First-principles data

- BP (space group F-43m), lattice fixed to that of BAs: B3LYP calculated E_gap 2.90 eV [experiment: unstrained BP (zinc blende, F-43m): band gap 2.02 eV (single crystal, 298 K, indirect, photo-emf at Au contact)]
- HgPbCs2Br6 (space group P4/mmm): PET-OMat-S (machine-learned potential) (remark: without LO-TO splitting) highest Γ-point phonon frequency 135 cm^-1
- Mn2SeTe (space group C222): r2SCAN electron effective mass 0.85 m₀
- TiHfSe4, free-standing 2D crystal: PBEsol ⟨d_NN⟩ 2.572 Å, out-of-plane distance between the outermost atoms 3.164 Å, a-axis lattice constant 3.596 Å, cell length b 6.228 Å, average Ti-site bond length (6 nearest neighbors) 2.560 Å
- PdCo2Fe3 (space group P4/mmm), lattice fixed to that of Fe3Co2Ni: optB88-vdW calculated E_gap 0.00 eV
- Ni2FeO4 (space group Fd-3m), (001) in-plane biaxial strain of +0.5%: PBE (remark: doubtful) calculated E_gap 0.00 eV
- Mo2S3Se (space group P3m1): GFN1-xTB (tight binding) (remark: doubtful: it relaxed to a cell whose proportions differ from the given one's by over 8%) mean atomic volume 18.5 A^3/atom
- ZrHf2Sr3O9 (space group P4/mmm), (001) in-plane biaxial strain of +1.5%: PBEsol (remark: doubtful) hole conductivity effective mass (directional harmonic mean) 1.257 m₀
- MnCd3O4 (space group Pm-3m): MACE-MPA-0 (machine-learned potential) mean atomic volume 13.2 A^3/atom
- rhombohedral Sb (space group R-3m), (0001) in-plane biaxial strain of -0.5%: RPBE calculated E_gap 0.00 eV [experiment: unstrained Sb (amorphous): band gap 0.1 eV]
- rock-salt VC (space group Fm-3m): PBE elastic stiffness c44 188.4 GPa, isotropic Poisson ratio (VRH) 0.219, polycrystalline longitudinal sound velocity 10.06 km/s, transverse acoustic velocity v_T in polycrystalline form 6.033 km/s, Θ_D (elastic) 955.9 K [experiment: Poisson's ratio 0.22 (cubic)]
- Ni4MgSi (space group P-6m2): PBEsol DOS near E_F (about ±0.2 eV) 0.596 states/eV per atom
- NaMn2O4 (space group Pnma): r2SCAN magnetic moment 1.00 μ_B/atom
- Ta3Ge4Si2 (space group C222), -2% uniaxial strain along [001]: PBE DOS near E_F (about ±0.2 eV) 0.350 states/eV per atom
- Pb2TiSnO6 (space group P4mm), +2% uniaxial strain along [110]: PBEsol0 calculated E_g^dir 4.196 eV
- Sb4S3Se3, free-standing 2D crystal: TPSS (remark: doubtful) CBM depth below vacuum 4.50 eV
- Co2WMoTa4 (space group P4/mmm), (110) in-plane biaxial strain of +1.5%: CHGNet 0.3.0 (machine-learned potential) E_strained − E_unstrained 2.649 meV/atom, avg. in-plane stress (+ = tension) 1.780 GPa
- NbTiSr2O6 (space group P4/mmm): LDA DOS near E_F (about ±0.2 eV) 0.210 states/eV per atom
- CrCoSbO6 (space group P42nm): PBE+U magnetic moment 0.22 μ_B/atom
- MnCdCl4, free-standing 2D crystal, both in-plane lattice constants changed by +2.4%: PBEsol CBM depth below vacuum 4.44 eV
- ZnCdTe2 (space group R3m): bond-order (force field) mean atomic volume 30.7 A^3/atom
- w-BN (space group P63mc), sheared by +1.12% between the [1-100] and [11-20] axes: PBEsol (remark: without LO-TO splitting) highest Γ-point phonon frequency 1117 cm^-1 [experiment: unstrained BN (hexagonal, AA' stacking, P63/mmc): highest zone-centre phonon 1367 cm⁻¹ (infrared spectroscopy)]
- Cu2AgSb (space group F-43m), under an applied pressure of 6 GPa: PBEsol DOS near E_F (about ±0.2 eV) 0.323 states/eV per atom, average v_F 6.233 10⁵ m/s
- MnBiS2Cl (space group C2/m), +1% biaxial strain in the (001) plane: PBEsol magnetic moment 1.00 μ_B/atom